rev-vdW-DF2 run on CaPdCdGa2 (P4/nmm) finished: calculated energy gap = 0.00 eV
PBEsol run on W2MoS4Se2, sheet, -1.5% biaxial strain in its plane (remark: doubtful) finished: E_vac − E_CBM = 4.07 eV
PET-MAD-S 1.6 (machine-learned potential) run on wurtzite InN (P63mc) finished: cell volume per atom = 15.5 Å^3/atom [experiment: volume = 15.39 Å³/atom (diffraction)]
GW (G0W0@PBE) run on PbTiO3 (lead(II) titanate) (Amm2, orthorhombic) finished: calculated energy gap = 3.44 eV